DFT results

GFN1-xTB (tight binding) run on alpha-Ti [P63/mmc], +2.25% uniaxial strain along [0001] finished: minimum optical phonon frequency ω_min at the Γ point (imaginary modes negative) = 146.7 cm^-1
DFT-PBE run on simple cubic bismuth [Pm-3m] finished: V/N = 35.2 Å³/atom [experimental value: Bi (R-3m): volume = 35.38 Å³/atom (diffraction)]
DFT-PBEsol run on cadmium zinc tungsten oxide (CdZnW2O8) [P2], +3% biaxial strain parallel to (100) finished: unit cell dimension a = 4.694 Å, b = 6.018 Å, lattice parameter c = 5.155 Å, ρ = 7.683 g/cc, average nearest-neighbor distance ⟨dNN⟩ = 1.903 Å, minimum distance from O to its nearest neighbors = 1.798 Å
DFT (LDA) run on wurtzite aluminum arsenide finished: static dielectric constant = 11.4 [experimental value: AlAs (F-43m): static permittivity = 10.06 (300 K)]
DFT-PBEsol run on IrAl3 [P-6m2] finished: V/N = 15.2 Å³/atom
GW (G0W0 from PBE) run on As1 B2 Sb1 [P-4m2] finished: calculated energy band gap = 1.29 eV
SevenNet-l3i5 (machine-learned potential) run on NbMoRu3Co3 intermetallic [Pm] finished: compression modulus = 243 GPa
DFT-PBEsol run on Ag1 Ga1 O1 Te1 [R3m], P = 4 GPa finished: density of states within about 0.2 eV of the Fermi energy = 0.320 states/eV per atom
PBE+D3 run on In4 S1 Se1 Te2 [P3m1] finished: E_form = -0.50 eV atom⁻¹
MACE-MPA-0 (machine-learned potential) run on hafnium titanium nitride (HfTiN) [Cmmm], -2.4% strain applied along the [010] axis finished: strain-induced change in total energy = 7.634 meV atom⁻¹, uniaxial tensile stress (negative in compression) = -7.573 GPa
PET-OMat-S+D3(BJ) (machine-learned potential) run on scandium yttrium oxide (ScYO3) [P63/mmc], P = 9 GPa finished: V/N = 13.2 Å³/atom
DFT-PBE run on Sb2 Se2 Te1, free-standing 2D crystal finished: ionization potential = 5.53 eV
DFT-HSE06 run on open-framework Si (Si24) [Cmcm] finished: calculated energy band gap = 1.09 eV [experimental value: band gap = 1.3 eV (Si24, orthorhombic, direct, approximate value)]
HSE06@PBE run on zinc oxide finished: calculated lowest direct bandgap = 2.680 eV [experimental value: band gap = 3.37 eV (300 K)]
mBJ run on Cr3 Li2 O8 Te1 [R-3m], +2.25% (10-10) biaxial strain, out-of-plane dimension fixed finished: maximum spin magnetic moment on a single atom = 2.699 μ_B
DFT-PBE run on tungsten manganese cobalt phosphide (WMn3Co4P4) [Pm] finished: V/N = 11.6 Å³/atom
DFT-PBEsol run on L11 PtCu [R-3m], +0.5% biaxial strain in the (0001) plane finished: avg. Fermi velocity vF = 7.323 10⁵ m/s, strain-induced change in total energy = 0.732 meV atom⁻¹, direction-averaged in-plane stress σip (positive for tension) = 2.010 GPa
DFT-HSE06 run on hafnium platinum sulfide (HfPtS4) [P2/m] finished: calculated energy band gap = 1.34 eV
MACE-MPA-0 (machine-learned potential) run on C1 O4 Si1 [P-6m2] (remark: without LO-TO splitting) finished: top zone-centre optical mode = 1308 cm^-1
HSE06+D3(BJ)-ATM run on niobium vanadium oxide (NbVO5) [Cm], -2.4% biaxial strain parallel to (001) finished: calculated lowest direct bandgap = 3.687 eV
DFT (LDA) run on C1 Ge3 [P-4m2] finished: density of states within about 0.2 eV of the Fermi energy = 0.100 states/eV per atom, modulus of rigidity (Hill average) = 68.39 GPa, E_VRH = 170.2 GPa, C11 = 192.1 GPa, C12 = 62.52 GPa, C13 = 73.11 GPa
DFT-PBE run on BaPbHf2O6 [Pmm2], +1.6% uniaxial strain along [001] finished: strain-induced change in total energy = 2.178 meV atom⁻¹, uniaxial tensile stress (negative in compression) = 2.889 GPa
LAK run on S3 Se1 Ti2 [P3m1] finished: density of states within about 0.2 eV of the Fermi energy = 0.130 states/eV per atom
DFT-r2SCAN run on SiO2 [C2221] finished: calculated energy band gap = 6.32 eV [experimental value: SiO2 (quartz, P3121): band gap = 9.0 eV (approximate)]
DFT-PBEsol run on zirconium titanate [P-4m2] finished: V/N = 10.4 Å³/atom
PET-OMAD-S (machine-learned potential) run on InB3Sb4 [R3m] finished: C44 = 7.44 GPa, VRH Poisson's ratio = 0.362
DFT-PBE run on hafnium titanium nitride (HfTi3N4) [C2/m], +2.4% biaxial strain parallel to (100) finished: density of states within about 0.4 eV of the Fermi energy = 0.408 states/eV per atom, strain-induced change in total energy = 18.27 meV atom⁻¹, direction-averaged in-plane stress σip (positive for tension) = 11.56 GPa
DFT (LDA) run on CuPt-ordered Ga2AsSb [R3m], -1.5% strain applied along the [0001] axis (remark: doubtful) finished: density of states within about 0.2 eV of the Fermi energy = 0.032 states/eV per atom
DFT-PBE run on Cu3In5 intermetallic [Pm] finished: density of states within about 0.2 eV of the Fermi energy = 0.346 states/eV per atom
DFT-PBE run on HfZrS4 [I-4m2] finished: C33 = 42.00 GPa, C44 = 8.43 GPa
DFT (LDA) run on LiGaSSe [P3m1], -1% biaxial strain in the (0001) plane finished: calculated energy band gap = 0.00 eV
MACE-MPA-0 (machine-learned potential) run on Al1 As1 Ga1 Sb1 [R3m] finished: compression modulus = 54 GPa